{"formula": "PMCA Cu2S4SnZn", "experimental value": "Cu2S4SnZn (I-4): volume = 20.02 Å³/atom (293 K, diffraction)", "xc": "DFT (r2SCAN)", "volume [Å³ per atom]": 20}
{"formula": "Pt2Si2U", "sg": "#139", "experimental value": "Pt2Si2U (P4/nmm): ordered moment = 1.67 μB (for U)", "xc": "DFT-LDA", "largest spin moment on one atom [μB]": 1.906}
{"formula": "Pt5Cu", "sg": "Cmmm", "xc": "DFT (r2SCAN)", "reflectance at 589 nm [%]": 74.91, "refractive index at 589 nm": 2.143, "extinction coefficient at 589 nm": 4.928, "refractive index at 193 nm": 1.417, "extinction coefficient at 193 nm": 1.311}
{"formula": "GeNi4Si3Ti4", "sg": "#6", "case": "+0.5% uniaxial strain along [100]", "xc": "PET-OMat-S (machine-learned potential)", "energy relative to the unstrained cell [meV/atom]": 0.181, "uniaxial stress, positive in tension [GPa]": 0.865}